1. BaSrNiSbO6 (space group F-43m), -2% biaxial strain in the (001) plane: PET-MAD-S 1.6 (machine-learned potential) average volume per atom 12.4 A^3/atom
2. YSn2 (space group P6/mmm): RPA@r2SCAN E_f -0.36 eV atom⁻¹; vs measured: YSn2 (Cmcm): formation enthalpy -0.672 eV per atom (give or take 0.043, at room temperature, by calorimetry)
3. Ag7Cu (space group Fm-3m): EAM (force field) longitudinal wave velocity of the polycrystalline aggregate 3.934 km s⁻¹, transverse acoustic velocity vT in polycrystalline form 1.846 km s⁻¹, elastic Debye temperature θD 242.7 K
4. Pb2ZrSnO6 (space group Pmm2): MS1 (remark: doubtful: it includes the strain energy of another functional's geometry) E_f -2.00 eV atom⁻¹
5. Pt5NiAs (space group P4/mmm): BEEF-vdW density of electronic states g(E) within roughly 0.4 eV on either side of the Fermi level 1.070 states/eV per atom, maximum local spin moment 0.871 Bohr magnetons
6. TiMoMn4 (space group F-43m), +0.8% biaxial strain in the (001) plane: r²SCAN calculated density 8.173 g/cc, mean nearest-neighbour distance 2.459 Å, smallest first-neighbour distance of molybdenum 2.742 Å, longest Mo–neighbour distance in the first coordination sphere 2.884 Å, out-of-plane strain ε⊥ for the (001) orientation -1.131 %
7. Rb2InBiI6 (space group Fm-3m): GW (G0W0@r2SCAN) onset of the high-absorption region (α ≥ 10/μm) 1.844 eV, reflectance at 589 nm 32.88 %, index of refraction at 589 nm 3.330, 589 nm extinction coefficient 1.046, index of refraction at 193 nm 1.715, 193 nm extinction coefficient 0.424
8. SiSe2 (space group I-42d), at 6 GPa: DD-RSH-CAM computed direct band gap 2.748 eV
9. Sn2ZrPbO6 (space group P4mm): r²SCAN E_f -2.11 eV atom⁻¹
10. TaS2 (space group R-3m): LDA density of electronic states g(E) within roughly 0.2 eV on either side of the Fermi level 0.538 states/eV per atom
11. Pt3TeSSe4 (space group P3m1): r²SCAN computed band-gap energy 0.00 eV
12. Pd5Li2Sb (space group I4/mmm), on the lattice of Pd5Cu2Sb: GGA-PBEsol computed band-gap energy 0.00 eV
13. Ta5VCo10 (space group Immm): HSE total magnetic moment per atom 0.54 μ_B/atom
14. CaPd4O8 (space group R-3m), +3% biaxial strain in the (0001) plane: LDA average volume per atom 13.6 A^3/atom
15. C2H3P (space group Cmc21), on the lattice of C2H3As: RS-DDH+SOC computed band-gap energy 6.47 eV
16. PbH4 (space group C2/c), at 2 GPa: evGW@r2SCAN computed band-gap energy 6.48 eV
17. Zr2CrWTa4C8 (space group P-1), +3% biaxial strain in the (001) plane, other dimensions held: HSE computed band-gap energy 0.00 eV
18. V2Re7 (space group P-3m1): HSE density of electronic states g(E) within roughly 0.2 eV on either side of the Fermi level 0.606 states/eV per atom
19. Ba2GaSbO6 (space group Fm-3m): vdW-DF-C09 average volume per atom 13.3 A^3/atom
20. KH3NBr (space group P21): GGA-PBEsol effective mass of electrons 0.47 m_e
21. MnRu5Si4 (space group P4/mmm): LDA (remark: not the ground state; doubtful) spin polarization around the Fermi energy 47.44 %
22. BaPb2Te3 (space group P-3m1): LDA computed band-gap energy 1.17 eV
23. Mn2Co3Si (space group P63/mmc): optB88-vdW density of electronic states g(E) within roughly 0.4 eV on either side of the Fermi level 1.150 states/eV per atom, spin polarization around the Fermi energy -39.12 %, maximum local spin moment 3.277 Bohr magnetons
24. Au3Cu (space group P21/m): r²SCAN E_f -0.02 eV atom⁻¹; vs measured: Au3Cu (phase not stated): formation enthalpy -16.1 kJ/mol (298 K)